First-principles data

Experimentally, LaH2 (Fm-3m) has a bulk modulus of 66.7 GPa (at room temperature, by high-pressure x-ray diffraction). At the LDA level, fluorite-type LaH2 (space group Fm-3m) shows a bulk modulus of 70 GPa.
According to PBEsol, Li3Hg (space group #221) (on the lattice of Ag3Hg) has a bulk modulus of 24 GPa.
At the PET-MAD-S 1.6+D3(BJ) (machine-learned potential) level, InGaAlSb3 (space group #156) shows a bulk modulus of 48 GPa.
At the PBEsol level, CaCuSe2 (space group P4/mmm) shows a bulk modulus of 58 GPa.
At the PBE level, In2Ga3N5 (space group #5) shows a bulk modulus of 149 GPa.
According to PBE+D3(BJ), HfSSe (space group #156) has a bulk modulus of 38 GPa.
At the MACE-MPA-0+D3(BJ) (machine-learned potential) level, Sn2SSe3 (space group #156) shows a bulk modulus of 31 GPa.
Measurements on HfO2 (PbCl2 type, Pnma) find a bulk modulus of 340 GPa. At the PBEsol level, cubic HfO2 (space group Fm-3m) shows a bulk modulus of 265 GPa.
At the PBEsol level, TaNbMoP3 (space group #146) shows a bulk modulus of 216 GPa.
According to MACE-MPA-0+D3(BJ) (machine-learned potential), KYS2 (space group #166) has a bulk modulus of 46 GPa.
In experiments on Al (Fm-3m), the bulk modulus is 75 GPa (adiabatic). According to LDA, Al (aluminium) has a bulk modulus of 84 GPa.
According to PBEsol, VRu (space group Pm-3m) (on the lattice of VFe) has a bulk modulus of 487 GPa.
At the MACE-MPA-0 (machine-learned potential) level, MnCd3O4 (space group #123) shows a bulk modulus of 132 GPa.
According to r²SCAN, cubic caesium manganese fluoride (on the lattice of CsCdF3) has a bulk modulus of 40 GPa.
In the lab, TiO2 (rutile, P42/mnm) shows a bulk modulus of 216 GPa (isothermal). At the PBE level, TiO2 (titanium(IV) oxide) (space group #154) shows a bulk modulus of 74 GPa.
At the PBE level, Ag2TaNbO6 (space group R3) shows a bulk modulus of 138 GPa.
Measurements on CdTe (Fm-3m) find a bulk modulus of 68.7 GPa (6-coordinate, high-pressure phase). According to PBE, rock-salt CdTe (space group Fm-3m) has a bulk modulus of 47 GPa.
At the PET-OMat-S (machine-learned potential) level, zincblende tin monocarbide shows a bulk modulus of 119 GPa.
As measured, Se (phase not stated) has a bulk modulus of 9.1 GPa (measurement temperature between 1 and 300 K). According to PET-OMAD-S (machine-learned potential), Se (elemental selenium) (space group #51) has a bulk modulus of 56 GPa.
According to PET-OMat-S (machine-learned potential), rocksalt yttrium monoarsenide has a bulk modulus of 74 GPa.
According to GFN1-xTB (tight binding), PbSi5C2Ge4 (space group #6) has a bulk modulus of 46 GPa.
According to EAM (force field), CoCuAl (space group #156) (remark: doubtful: it relaxed to a cell whose proportions differ from the given one's by over 8%) has a bulk modulus of 83 GPa.
According to SevenNet-0 (machine-learned potential), Mg2SeSO8 (space group #38) has a bulk modulus of 59 GPa.
At the PBE level, YGa4AlN6 (space group Cm) shows a bulk modulus of 160 GPa.